RPBE run on NiAs-type PdTe finished: calculated band gap = 0.00 eV [observed: band gap = 0 eV (a metal, no gap)]
r²SCAN run on zinc-blende ZnS [F-43m], at 4.5 GPa finished: calculated band gap = 2.96 eV [observed: ZnS (zincblende, F-43m) at ambient pressure: band gap = 3.54 eV (300 K, direct)]
LDA (VWN) run on Cu [Fm-3m] finished: calculated band gap = 0.00 eV [observed: band gap = 0 eV (a metal, no gap)]
r²SCAN run on TiWRuIr [P4mm], on the lattice of TiWRuCu finished: calculated band gap = 0.00 eV
GGA-PBEsol run on ordered Mg0.5Zn0.5Se [R-3m, No. 166], +2.25% shear deformation between [11-20] and [0001] finished: calculated band gap = 0.29 eV
HSE run on anatase-type ZrO2 finished: calculated band gap = 5.60 eV [observed: ZrO2 (phase not stated): band gap = 5.8 eV (indirect)]
GW (G0W0 from PBE) run on stishovite (SiO2) [P42/mnm, No. 136] finished: calculated band gap = 8.20 eV [observed: optical gap = 8.75 eV (single crystal, 290 K, optical absorption threshold)]
HSE06@PBE run on LiBC [P63/mmc, No. 194], at a pressure of 12 GPa finished: calculated band gap = 1.57 eV
GW (G0W0 from PBEsol) run on zincblende CdTe finished: calculated band gap = 1.34 eV [observed: band gap = 1.44 eV (cubic, direct)]
HSE03 run on half-Heusler LuPtSb [F-43m, No. 216] finished: calculated band gap = 0.43 eV
GW (G0W0 from LDA) run on zincblende AlAs, +1.5% biaxial strain parallel to (110) finished: calculated band gap = 1.76 eV [observed: unstrained AlAs (F-43m): band gap = 2.16 eV]
GGA-PBEsol run on hexagonal Na3Sb [P63/mmc, No. 194] finished: calculated band gap = 0.42 eV [observed: band gap = 1.1 eV (α)]